First-principles data

Compound; Space group; System; Functional; Remark; Highest zone-center phonon frequency [cm⁻¹]; measured
zinc-blende SiGe; -; -1.6% isotropic strain within the (110) plane; PBEsol; without LO-TO splitting; 420; Si0.5Ge0.5 (diamond-type random alloy, Fd-3m): highest zone-centre phonon 490 cm⁻¹ (film, 300 K, Raman scattering)
rock-salt BaS; Fm-3m; -; PBE; without LO-TO splitting; 137; highest zone-centre phonon 150 cm⁻¹ (infrared reflection TO mode)
Sn2SSe; R-3m; at 0.5 GPa; PBEsol; without LO-TO splitting; 184; -
LaScSi; I4/mmm; -; PBEsol; without LO-TO splitting; 265; -
α-plumbous fluoride; Pnma; +1% isotropic strain within the (010) plane; r2SCAN; without LO-TO splitting; 356; unstrained PbF2 (Fm-3m): highest zone-centre phonon 257 cm⁻¹ (300 K, Raman scattering)
HfZn2; Fd-3m; cell parameters taken from HfW2; SevenNet-l3i5 (machine-learned potential); without LO-TO splitting; 193; -
SiSn; P63mc; -; GFN1-xTB (tight binding); without LO-TO splitting; 361; -
lithium aluminum disulfide; P3m1; -3% isotropic strain within the (0001) plane; PET-OMat-S (machine-learned potential); without LO-TO splitting; 565; -
NiRu; P4/mmm; -; SevenNet-l3i5 (machine-learned potential); without LO-TO splitting; 233; -
tritin tetranitride; I-43d; -; PBEsol+D3; without LO-TO splitting; 666; -
wurtzite gallium mononitride; -; +2.4% isotropic strain within the (10-10) plane; PBE; without LO-TO splitting; 617; unstrained GaN (P63mc): highest zone-centre phonon 692 cm⁻¹ (300 K, inelastic x-ray scattering)
Sr2ZrHfO6; Pmm2; -; SevenNet-0+D3(BJ) (machine-learned potential); without LO-TO splitting; 784; -
Al4AsSb3; R3m; -; PBE; without LO-TO splitting; 347; -
BiNbTe5; Pm; -; PET-OMat-S (machine-learned potential); without LO-TO splitting; 277; -
CuIn3; P4/mmm; -; PBE; without LO-TO splitting; 120; -
Ti2Sn3O10; Cmmm; -; MACE-MPA-0 (machine-learned potential); without LO-TO splitting; 732; -